Computed values

When Hf3CN2 (Immm) is calculated with PBE, the density of states N(E) averaged over approximately E_F ± 0.4 eV is 0.254 states/eV per atom, the Drude plasma energy ħω_p averaged over directions is 7.111 eV, the ρ_0λ averaged over transport directions is 9.500 10⁻¹⁶ Ω m² and the excess enthalpy over a mechanical mixture of Fm-3m HfN and Fm-3m HfC is -59.77 meV per atom.
We ran PBE on tin at the silicon position (next to 1 Co and 3 Ni) in CoNi3Si8 (Pmmm) (1 out of 16) and found that its density of states N(E) averaged over approximately E_F ± 0.4 eV is 0.228 states/eV per atom.
We ran LDA on α-TiCl3 and found that its density of states N(E) averaged over approximately E_F ± 0.4 eV is 0.677 states/eV per atom, its spin polarization around the Fermi energy is 72.54 % and its largest single-site spin moment (m_max) is 0.818 Bohr magnetons.
We ran PBE on a neutral hydrogen interstitial in ordered LiTa0.5Nb0.5O3 (R3) (cell size N_atoms = 40) and found that its maximum change in position of a host atom is 0.473 Å.
We ran LDA on arsenic at the silicon position (next to 3 Hf and 6 Rh) in Hf3Rh3Si2Ge (P3) (1 out of 6) and found that its density of states N(E) averaged over approximately E_F ± 0.4 eV is 0.576 states/eV per atom.
We ran r2SCAN on Pd substituting for Ni in CoNiAl2 (P2/m) (1 in 8) and found that its density of states N(E) averaged over approximately E_F ± 0.4 eV is 0.534 states/eV per atom, its spin polarization around the Fermi energy is -32.85 %, its total spin magnetic moment of the cell is 8.061 Bohr magnetons and its largest single-site spin moment (m_max) is 1.092 Bohr magnetons.
We ran PBEsol on a (11-20)-oriented PbGeCSi surface (R3m) (5.7-Å-thick slab) and found that its surface formation energy is 1.08 J/m^2.
We ran rVV10 on a neutral vacant selenium site (next to 1 Ge and 2 Sn) in ordered Sn0.25Ge0.75S0.25Se0.75 (Pm) (32-atom cell, chemical potentials of the pure elements) and found that its E_form is 1.85 eV.
We ran PBE on ordered Ta0.5Nb0.5C (C2/m) and found that its ΔH_f is -0.65 eV per atom.
We ran LDA on ordered Cs0.5K0.5GeI3 (R3m) and found that its directional harmonic mean hole mass ⟨1/m_h*⟩⁻¹ is 0.141 m₀ and its highest phonon frequency at q = 0 for the cell used in the calculation is 172.3 cm⁻¹.
We ran PBE on β-SbO2 (C2/c) (remark: doubtful: it includes the strain energy of another functional's geometry) and found that its ΔH_f is -1.27 eV per atom. Measurements on SbO2 (Pna21) find a formation enthalpy of -453.6 kJ/mol (298 K, Kubaschewski thermochemical tables).
We ran PET-MAD-S 1.6 (machine-learned potential) on CaF2-type AuIn2 and found that its mean atomic volume is 23.7 A^3/atom. Experimentally, it has a volume of 22.91 Å³/atom (diffraction).
We ran PBE on HfZrGe2Si2 (F222) and found that its density of states N(E) averaged over approximately E_F ± 0.4 eV is 0.318 states/eV per atom.
We ran HSE06@PBE on the (11-20) surface of MgCdTe2 (P3m1) (9.2 Å film) and found that its ionization potential (IP) is 6.09 eV.
When a (110) film of AlP (about 10 Å thick, with As for the outermost P) is calculated with HSE06@PBE, the calculated electronic band gap is 1.48 eV.
We ran PET-MAD-S 1.6 (machine-learned potential) on Mg substituting for Ag in Heusler LiAg2In (Fm-3m) (1 in 16) and found that its substitution energy E_sub is -0.13 eV.
When a (110)-oriented ordered W0.5Mo0.5Ge0.5Si1.5 surface (P4mm) (4.6-Å-thick slab) is calculated with PBEsol, the average nearest-neighbor distance is 2.525 Å, the separation of the film's two opposite outermost atomic planes is 3.032 Å and the shortest nearest-neighbor distance is 2.490 Å.
We ran PBE on Si2CGe (P3m1) and found that its unit-cell edge length a is 3.533 Å, its cell length c is 5.972 Å, its ρ is 3.621 g/cm³, its average nearest-neighbor distance is 2.062 Å and its shortest nearest-neighbor distance is 1.923 Å.
We ran SevenNet-0 (machine-learned potential) on fluorine at the oxygen position (site 3 of 10) in YScSiO5 (C2) (1 out of 20) and found that its substitution energy E_sub is 1.08 eV.
We ran r2SCAN on a neutral vacant lithium site in LiC (Immm) (32-atom cell, Li-rich growth conditions) and found that its E_form is 4.63 eV.
When a (001) film of TiAl2 (about 12 Å thick, with Ge for the outermost Al) is calculated with PBE, the E_vac − E_F is 3.65 eV.
When Hf3Ru3BiP2 (P-6) is calculated with SCAN (remark: doubtful: it includes the strain energy of another functional's geometry), the ΔH_f is -0.79 eV per atom.
When a freestanding sheet of ordered In0.75Ga0.25S (Cm) (2L) is calculated with LDA, the calculated electronic band gap is 1.46 eV.
We ran WC on a (11-20)-oriented SrAlSi surface (P-6m2) (10.6-Å-thick slab) (remark: doubtful: it includes the strain energy of another functional's geometry) and found that its surface formation energy is 1.01 J/m^2.